vdW-DF2 gives monoclinic GeMgN2 (space group Cm) a volume per atom of 12.7 Å3/atom.

r²SCAN predicts that trigonal S3Y2 (space group P-3m1) has a volume per atom of 23.5 Å3/atom. Experiment gives S3Y2 (P21/m) a volume of 23.57 Å³/atom (293 K, diffraction).

r²SCAN gives monoclinic Cd2MgO7Zn4 (space group Cm) a volume per atom of 10.7 Å3/atom.

SevenNet-0 (machine-learned potential) predicts that orthorhombic Cu2KNbS4 (space group Ama2) has a volume per atom of 24.2 Å3/atom.

r²SCAN gives monoclinic CdHgSe2Te2Zn2 (space group P2) a volume per atom of 28.7 Å3/atom.

PET-OMAD-S (machine-learned potential) predicts that tetragonal CGe2Sn3 (space group I-4m2) (uniaxial strain ∥ [001]: +2%) has a volume per atom of 23.9 Å3/atom.

SG4 predicts that Zr2N (space group P42/mnm) has a volume per atom of 15.7 Å3/atom.

AM05 gives orthorhombic CuSb2 (space group Pnnm) a volume per atom of 22.5 Å3/atom.